RuO3 in Pnma by r2SCAN+rVV10 → computed band gap Eg 0.00 eV
Be2SiO4 in Pmn21 by HSE06 hybrid DFT → computed band gap Eg 8.12 eV [experimental value: Be2SiO4 (R-3): band gap 8.5 eV (single crystal, 300 K, estimate from VUV reflection and luminescence excitation spectra)]
MnInAlSe4 in I-4 by HSE06 hybrid DFT → computed band gap Eg 2.58 eV
AlPO4 in Pnma by DD-r2SCANH → computed band gap Eg 10.36 eV [experimental value: AlPO4 (phase not stated): optical gap 8.1 eV]
PtGaAlO5 in P-1 by r2SCAN meta-GGA → computed band gap Eg 0.79 eV
LiSi2N3 in Imm2 by HSE06 hybrid DFT → computed band gap Eg 3.94 eV [experimental value: LiSi2N3 (Cmc21): band gap 6.4 eV (powder)]
LiGdHfO4 in P2/c by r2SCAN meta-GGA → computed band gap Eg 4.95 eV
MgIn2Sb2 in R-3m by r2SCAN+rVV10 → computed band gap Eg 0.00 eV